Q: What does HSE06@PBE give for a sheet of Ge2SSe (+1% uniaxial strain in its plane, at right angles to a shortest lattice vector)?
A: The valence band maximum below the vacuum level is 4.48 eV.

Task: estimate the DFT-PBEsol result for PdAg3Cu2Sn2 (space group Pm).
Answer: ΔEf -0.10 eV per atom

Experiment gives unstrained YCo3B2 (P6/mmm) a volume of 11.01 Å³/atom (diffraction).
Task: estimate the DFT-PBE result for YCo3B2 (space group P6/mmm) (+3% biaxial strain in the (0001) plane).
Answer: volume 11.2 Å³ per atom

Q: What does AM05 give for HfZrTiN3 (space group P3m1)?
A: The D(E) averaged from about 0.2 eV below to about 0.2 eV above EF is 0.329 states/eV per atom.

Q: What does DFT-PBE give for Li6F5Br (space group P2/m)?
A: The a-axis lattice constant is 6.160 Å, the unit cell dimension b is 3.047 Å, the c is 7.305 Å, the D_calc is 2.645 g/cm³, the ⟨dNN⟩ is 2.010 Å and the interaxial angle β in the conventional cell is 97.39 degrees.

Task: estimate the PBE+D3(BJ) result for Ga5Al3Se8 (space group P3m1) ((0001) in-plane biaxial strain of +1%).
Answer: conduction-band effective mass 0.48 m_e

Task: estimate the r²SCAN0 result for Cd2MgSe3 (space group P3m1) (ε_[1-100] = +1.5%, uniaxial) (remark: doubtful: it includes the strain energy of another functional's geometry).
Answer: E_strained − E_unstrained 0.460 meV per atom

Task: estimate the DFT-PBEsol result for ZrN (zirconium nitride) (space group P63/mmc) (ε_[11-20] = +0.75%, uniaxial).
Answer: D(E) averaged from about 0.2 eV below to about 0.2 eV above EF 0.256 states/eV per atom

Q: What does PBE+D3(BJ) give for ZrSSe (space group C2/m)?
A: The bulk modulus is 37 GPa.

Q: What does DFT (LDA) give for a freestanding sheet of MoSeTe (in-plane strain: -2.4%, biaxial) (remark: doubtful)?
A: The valence band maximum below the vacuum level is 5.69 eV.

Q: What does rVV10 give for YGa2AlN4 (space group Pm)?
A: The directional harmonic mean hole mass ⟨1/mh*⟩⁻¹ is 1.813 m_e.

Q: What does DFT-PBE give for a freestanding sheet of WMoO4?
A: The ⟨dNN⟩ is 2.034 Å, the separation of the outermost nuclei along the surface normal is 2.459 Å, the a-axis lattice constant is 2.831 Å, the unit cell dimension b is 4.904 Å and the average O-site bond length (3 nearest neighbors) is 2.045 Å.